First-principles data

Crystal & Symmetry & Case & Theory & Static k value & experiment \\
\hline
SrCa4O5 & C2/m & (001) in-plane biaxial strain of -1.6% & r²SCAN & 14.8 & - \\
n = 2 Ruddlesden–Popper Sr3Ti2O7 & - & - & r²SCAN+D3(BJ) & 95.0 & static permittivity = 57.9 (ceramic, at 2.5 GHz) \\
Sc4S3O5 & Cm & - & r²SCAN & 11.9 & - \\
K2TlInCl8 & I-4 & under an applied pressure of 3 GPa & GGA-PBEsol & 9.6 & - \\
wolframite-type MgMoO4 & P2/c & at 2 GPa & r²SCAN+D3(BJ) & 14.0 & MgMoO4 (C2/m) at ambient pressure: static permittivity = 7 (polycrystal, microwave measurement) \\
CsYHgF6 & P312 & -1% uniaxial deformation along [0001] & GGA-PBEsol & 7.4 & - \\
B6AsN5 & P31m & - & GGA-PBEsol & 8.1 & - \\
MgZn4S3Te2 & Imm2 & +2% strain along the [100] axis, no transverse cell relaxation & r²SCAN & 9.6 & - \\
LuScV2O8 & I-4 & - & r²SCAN+D3(BJ)-ATM & 19.6 & - \\
Cs2Na3H5 & C2/m & - & r²SCAN & 12.3 & - \\
K2HfF4Cl2 & C2/m & - & GGA-PBEsol & 8.0 & - \\
Mg2TiGeO6 & R3 & - & GGA-PBEsol & 15.2 & - \\